DFT results

With r2SCAN+rVV10, we obtain for Ag₂GeTe₂Se (Imm2) an atomic volume of 29 Å3/atom.

Calculations on Li₃Pu₂Rh₄ (I4/mmm) with r2SCAN yield an atomic volume of 16 Å3/atom.

With r2SCAN+rVV10, we obtain for La₆Ir₃Sn (P2₁/m) an atomic volume of 30 Å3/atom.

With r2SCAN+rVV10, we obtain for Hg₅Se (C2/m) an atomic volume of 25 Å3/atom.

Calculations on chalcopyrite LISe with r2SCAN+rVV10 yield an atomic volume of 26 Å3/atom.

Calculations on Ba4B11O20F (Cmc21) with r2SCAN yield an atomic volume of 12 Å3/atom. Experimentally, it has a volume of 12.04 Å³/atom (296 K, diffraction).

Calculations on NaNb₃O₆ (Immm) with r2SCAN yield an atomic volume of 12 Å3/atom.

Calculations on Ba₇CrTi₂₀O₃₆ (P1) with r2SCAN+U yield an atomic volume of 12 Å3/atom.

With r2SCAN+rVV10, we obtain for Bi₂OTe₂ (P4/nmm) an atomic volume of 28 Å3/atom.

Calculations on fresnoite-type Ba₂VSi₂O₈ with r2SCAN yield an atomic volume of 15 Å3/atom. As measured, Ba2VSi2O8 (P4bm) has a volume of 14.53 Å³/atom (diffraction).

With HSE06, we obtain for Ga28Al3SbO48 (P1) an atomic volume of 11 Å3/atom.

With r2SCAN+rVV10, we obtain for YFe (R-3m) an atomic volume of 23 Å3/atom.

Calculations on BiRuO₅ (P1) with r2SCAN+rVV10 yield an atomic volume of 16 Å3/atom.

With r2SCAN, we obtain for Y3Cu7Si4 (C2/m) an atomic volume of 16 Å3/atom.

Calculations on In₇GaSb₈ (F4̄3m) with HSE06+D3 yield an atomic volume of 33 Å3/atom.

Calculations on ZrTaCN (P4/mmm) with r2SCAN yield an atomic volume of 12 Å3/atom.

With r2SCAN+rVV10, we obtain for Ca3Pt8Hg (R3m) an atomic volume of 18 Å3/atom.

With LDA, we obtain for Zn₅TeSe₄ (I4̄) an atomic volume of 23 Å3/atom.

Calculations on MoTeSe (P3̄m1) with HSE06+D3 yield an atomic volume of 21 Å3/atom.

Calculations on Rb₂TiTeO₆ (R3) with r2SCAN yield an atomic volume of 16 Å3/atom.

Calculations on K₂GeSe₃ (P1̄) with HSE06+D3 yield an atomic volume of 29 Å3/atom.

With r2SCAN+rVV10, we obtain for AuHf₆Mo₁₁O₄₈ (P1) an atomic volume of 15 Å3/atom.

Calculations on KBaPSe₄ (Pnma) with r2SCAN+rVV10 yield an atomic volume of 31 Å3/atom. Experimentally, it has a volume of 30.97 Å³/atom (diffraction).

With r2SCAN, we obtain for YPdAg2 (Pmmn) an atomic volume of 19 Å3/atom.